Ru3WO8 (R-3), +2.4% biaxial strain in the (0001) plane by rSCAN => computed band gap 0.0 eV
ordered W0.5Mo0.5Se2 (P-6m2, No. 187), -1.2% equibiaxial strain in (0001) by PBE0@PBE => computed band gap 1.9 eV; vs experimental value: W0.5Mo0.5Se2 (monolayer, P63/mmc): optical gap 1.63 eV (monolayer, 12 K, photoluminescence)
ordered Si0.5Ge0.5 (P-3m1, No. 164) by PBE => bulk modulus 74 GPa
Ga4TeSeS2 (Ama2) by mBJ => electron effective mass 0.50 electron masses
HfNb2GeO8 (Cm) by r2SCAN (remark: doubtful) => electron effective mass 1.00 electron masses
MgLiF3 (Pm-3m, No. 221) by r2SCAN => formation energy -3.4 eV per atom
Zn2SnSiO6 (R3, No. 146) by PBE => volume 10 Å³ per atom
Al2PAs (R3m), on the lattice of Al2PSb by PBE => mean distance to the nearest neighbour 2.515 Å, mean distance from the As site to its 4 nearest neighbours 2.566 Å